Calculated properties

ZnAl2SnN4 (space group I-4), on the lattice of ZnGa2SnN4; HISS; computed minimum direct band gap: 3.581 eV
Sn3SSeTe (space group Cm); DFT-r2SCAN; volume per atom: 28.8 Å3/atom
ordered MgTe0.5Se0.5 (space group P4/mmm), 1 + 1 superlattice; MS-PBEl; volume per atom: 23.9 Å3/atom
PdTeSe (space group P21/c); r2SCAN+rVV10 (remark: without LO-TO splitting); ω_max(Γ): 228 cm^-1
Cu2CdI4 (space group I-42m); PET-MAD-S 1.6 (machine-learned potential); C44: 12.81 GPa; isotropic Poisson ratio (VRH): 0.306; isotropic aggregate VP: 2.539 km s⁻¹; shear sound speed (polycrystalline): 1.343 km s⁻¹; Debye temperature derived from elastic moduli: 139.4 K
Mg2MnHgTe4 (space group P3m1); DFT-r2SCAN (remark: not the ground state); E_form: -0.72 eV atom⁻¹
MoB2 (space group Pmmn); DFT-HSE06; computed band gap: 0.00 eV [experiment: MoB2 (phase not stated): band gap 0 eV (a metal, no gap)]
2H-WSe2 (space group P63/mmc); rVV10; computed minimum direct band gap: 1.414 eV [experiment: smallest direct gap 1.62 eV (300 K, piezoreflectance)]
BeCd3Te3Se (space group R3m); DFT-r2SCAN; static εr: 10.5
RbCs2Bi (space group Fm-3m); PET-OMAD-S (machine-learned potential); C11: 4.63 GPa; C12: 13.79 GPa; C44: 4.68 GPa
Hf3Te5Se (space group R3), on the lattice of Ti3Te5Se; rVV10; lowest zone-center optical phonon frequency (negative if imaginary): 68.83 cm^-1
Sc2O2Se (space group P-3m1), -3% uniaxial strain along [0001]; DFT-HSE06; computed minimum direct band gap: 3.105 eV; E_strained − E_unstrained: 8.362 meV atom⁻¹; uniaxial normal stress (compression negative): -6.095 GPa